Q: What does GGA-PBE give for Nb4FeP (space group P4/mcc)?
A: The net magnetization is 0.00 Bohr magnetons per atom.

Q: What does PBE+D3(BJ) give for rock-salt LiCl (space group Fm-3m)?
A: The cell volume per atom is 16.0 Å³ per atom.
In experiments on it, the volume is 17.00 Å³/atom (diffraction).

Task: estimate the LDA result for monoclinic MnFeGaAs (space group No. 4) (biaxially strained by +2.25% in the (010) plane).
Answer: cell volume per atom 12.6 Å³ per atom

Task: estimate the GGA-PBEsol result for κ-Hf₉W₄S (biaxially strained by +1% in the (0001) plane).
Answer: D(E) averaged from about 0.4 eV below to about 0.4 eV above EF 0.829 states/eV per atom, ΔE vs. the undeformed cell 2.645 meV/atom and mean in-plane stress (negative in compression) 2.260 GPa

Task: estimate the r²SCAN result for Ge3Si (space group C2/m) (+2% uniaxial strain along [001]).
Answer: calculated direct band gap 0.417 eV

Task: estimate the MACE-MPA-0 (machine-learned potential) result for trigonal Sn₆CO (space group No. 149) (remark: doubtful: it relaxed to a cell whose proportions differ from the given one's by over 8%).
Answer: lowest ω_opt(Γ) (< 0 if imaginary) -196.7 1/cm

Q: What does GGA-PBEsol give for monoclinic Tl₃AsSe₂S (space group No. 8) (biaxially strained by +2.25% in the (001) plane)?
A: The calculated bandgap energy is 0.27 eV.

Task: estimate the GGA-PBE result for a freestanding sheet of Sb₄SeTe₅ (in-plane strain: +2%, biaxial) (remark: without LO-TO splitting).
Answer: top zone-centre optical mode 167 1/cm

Q: What does GGA-PBEsol give for SiGe5N8 (space group Pm) (+0.75% biaxial strain in the (010) plane)?
A: The calculated bandgap energy is 2.21 eV.

Task: estimate the LDA result for cubic V₆AlSb (space group No. 200) (in the V₆AlAs lattice).
Answer: D(E) averaged from about 0.2 eV below to about 0.2 eV above EF 1.493 states/eV per atom and maximum spin magnetic moment on a single atom 0.000 μB

Task: estimate the rigid-ion Morse (force field) result for cubic Sr₂TiSnO₆ (space group No. 225).
Answer: cell volume per atom 12.7 Å³ per atom

Q: What does HSE06@PBE give for CdPdO2 (space group Pmna)?
A: The calculated bandgap energy is 2.29 eV.

Task: estimate the GGA-PBEsol result for trigonal HfZrSnS₆ (space group No. 156).
Answer: D(E) averaged from about 0.2 eV below to about 0.2 eV above EF 0.386 states/eV per atom

Task: estimate the LDA result for hexagonal Zr₃Si₃N₈ (space group No. 174).
Answer: cell volume per atom 13.3 Å³ per atom

Q: What does GFN1-xTB (tight binding) give for zincblende AlAs?
A: The cell volume per atom is 21.7 Å³ per atom.
In experiments on AlAs (F-43m), the volume is 22.67 Å³/atom (diffraction).

Task: estimate the GGA-PBEsol result for hexagonal MoRu (space group No. 187) (+2% uniaxial deformation along [112̄0]).
Answer: cell volume per atom 14.4 Å³ per atom

Q: What does HSEsol give for CuO (space group P42/mmc) (on the lattice of AgO)?
A: The calculated bandgap energy is 0.00 eV.

Q: What does GGA-PBEsol give for hexagonal TaNbN₂ (space group No. 187) (biaxially strained by -1.2% in the (0001) plane)?
A: The unit-cell parameter a is 2.893 Å, the length of lattice vector c is 5.753 Å, the mass density is 12.02 g cm⁻³, the average nearest-neighbour interatomic distance is 2.203 Å, the minimum distance from Ta to its nearest neighbors is 2.203 Å and the distance from tantalum to the furthest atom in its first coordination sphere is 2.203 Å.

Q: What does PBE+D3(BJ) give for ZrPtSe4 (space group P2/c) (-1% biaxial strain in the (100) plane)?
A: The distance from platinum to the furthest atom in its first coordination sphere is 2.606 Å and the lattice strain perpendicular to the (100) planes is 0.951 %.

Q: What does GGA-PBE give for tetragonal BaNbMnP₂ (space group No. 119)?
A: The D(E) averaged from about 0.2 eV below to about 0.2 eV above EF is 0.504 states/eV per atom, the spin polarization near the Fermi level is -18.00 % and the maximum spin magnetic moment on a single atom is 2.983 μB.

Task: estimate the GGA-PBEsol result for Zn3PAs (space group P-6m2).
Answer: cell volume per atom 19.5 Å³ per atom

Q: What does GLLB-SC give for orthorhombic GaAl₅As₆ (space group No. 25) (biaxially strained by +3% in the (001) plane)?
A: The calculated bandgap energy is 1.99 eV.

Q: What does PBE+D3(BJ) give for monoclinic AlB₂N₂P (space group No. 8)?
A: The compression modulus is 81 GPa.

Task: estimate the PET-MAD-S 1.6 (machine-learned potential) result for SnGe2N4 (space group R3m).
Answer: Voigt–Reuss–Hill shear modulus 128.9 GPa, polycrystalline Young's modulus (Hill) 321.3 GPa, elastic modulus C11 407.2 GPa, elastic modulus C12 127.6 GPa, elastic modulus C13 93.79 GPa and elastic modulus C33 458.3 GPa